DFT results

## ZrB2 (zirconium diboride), (11-20) surface slab, around 8 Å in thickness
DFT-PBEsol results
electronic DOS in a window of about ±0.2 eV centered on the Fermi energy: 0.439 states/eV per atom

## trigonal Ag5HgSbO6 (P-31c), neutral Ag vacancy defect (3-fold site), 26 atoms per supercell
r2SCAN+rVV10 results
remark: doubtful: the moment doesn't fit the electron count, so bands are partly filled on this k-mesh
net μ_spin per cell: 0.739 μB
largest atomic spin magnetic moment: 0.065 μB

## beta-Sn-type indium antimonide
DFT-PBE results
electronic DOS in a window of about ±0.2 eV centered on the Fermi energy: 0.406 states/eV per atom
average band velocity magnitude at EF: 11.97 10⁵ m/s

## tetragonal PbSnO2 (P4mm), isolated sheet, 3-layer-thick film
rev-vdW-DF2 results
remark: doubtful
E_vac − E_VBM: 5.60 eV

## orthorhombic LiSi2N3(110) (Cmc21), film thickness 4.6 Å
PBE0@PBE results
theoretical energy band gap: 5.26 eV
expt.: bulk LiSi2N3 (Cmc21): band gap 6.4 eV (powder)

## tetragonal V5B2Pb (I4/mcm)
DFT (LDA) results
electronic DOS in a window of about ±0.4 eV centered on the Fermi energy: 0.653 states/eV per atom

## orthorhombic Ti4CN3 (Pmmm)
DFT (LDA) results
lattice parameter along the a axis: 2.972 angstrom
lattice constant b: 4.186 angstrom
lattice parameter c: 5.947 angstrom

## Ba (Im-3m)
DFT-PBEsol results
K0: 9 GPa
expt.: bulk modulus 9.3 GPa (quoted experiment)

## rhombohedral C (carbon) (R-3m), isolated sheet, 4-layer-thick film
DFT (LDA) results
remark: doubtful
work function φ: 4.64 eV
expt.: C (graphene, P63/mmc): work function 4.39 eV (monolayer, threshold X-PEEM)

## Sb2Se2Te, As substitutional on Te in a sheet, site fraction 1/7
DFT-HSE06 results
remark: doubtful: the k-points may have missed a band edge, or a crossing of bands
conduction band minimum below the vacuum level: 5.77 eV

## Mn2V2O7 (C2/m), F substituting for O (4-fold site), 1 in 21
PBE0 results
theoretical largest spacing between adjacent energy levels near the Fermi level: 1.268 eV
theoretical gap between the highest occupied and lowest unoccupied levels: 1.268 eV
net μ_spin per cell: 31 μB
largest atomic spin magnetic moment: 3.997 μB
expt.: undoped Mn2V2O7 (beta, monoclinic thortveitite-like, C2/m): band gap 1.75 eV (powder, UV-vis diffuse reflectance)

## ZrSnSe4 (C2/m), sheet, 2 layers
DFT-r2SCAN results
theoretical energy band gap: 0.00 eV

## tetragonal InGa3Te4 (I-42m)
DFT-r2SCAN results
directional harmonic mean hole mass ⟨1/mh*⟩⁻¹: 0.339 mₑ
largest normal-mode wavenumber at the simulation cell's Brillouin-zone center: 208.9 cm-1

## orthorhombic CoFe(100) (Cmmm), film thickness 8.4 Å
DFT-PBEsol results
magnetization M: 2.24 μ_B/atom

## tetragonal PtCuAl4(100) (I422), film thickness 12.2 Å
DFT-PBE results
theoretical energy band gap: 0.00 eV

## rhombohedral MgSiO3 (magnesium metasilicate) (R3c), (11-20) facet, film thickness 9.7 Å
DFT-PBEsol results
E_vac − E_VBM: 6.67 eV

## TaW, (010) surface slab, ≈9-Å-thick layer, film plane {110} in the underlying cubic frame, outermost Ta exchanged for Nb
DFT-PBE results
work function φ: 4.64 eV

## rhombohedral MgCdSe2(11-20) (R3m), film thickness 6.4 Å
DFT-HSE06 results
theoretical energy band gap: 2.95 eV

## MgCdO2 (P4/mmm)
DFT-PBEsol results
Debye temperature from elastic constants: 506.0 K

## tetragonal Ba2CaWO6 (barium calcium tungstate) (I4/m)
DFT-HSE06 results
theoretical largest spacing between adjacent energy levels near the Fermi level: 4.349 eV
theoretical gap between the highest occupied and lowest unoccupied levels: 4.349 eV
expt.: band gap 3.6 eV (powder, diffuse reflectance)

## TiVMnFe (P4mm), (110) surface, 8.1 Å film
DFT-PBEsol results
remark: doubtful
electronic DOS in a window of about ±0.2 eV centered on the Fermi energy: 1.023 states/eV per atom

## tetragonal Zn6Te4SSe (P-4m2)
DFT-PBEsol results
electron effective mass m*: 0.09 mₑ

## tetragonal Cd2SeS (P-4m2)
DFT (LDA) results
volume: 25.9 Å^3/atom

## GaS, neutral S-on-Ga antisite in a sheet, 36-atom cell
PBE+D3 results
net μ_spin per cell: 1 μB
largest atomic spin magnetic moment: 0.454 μB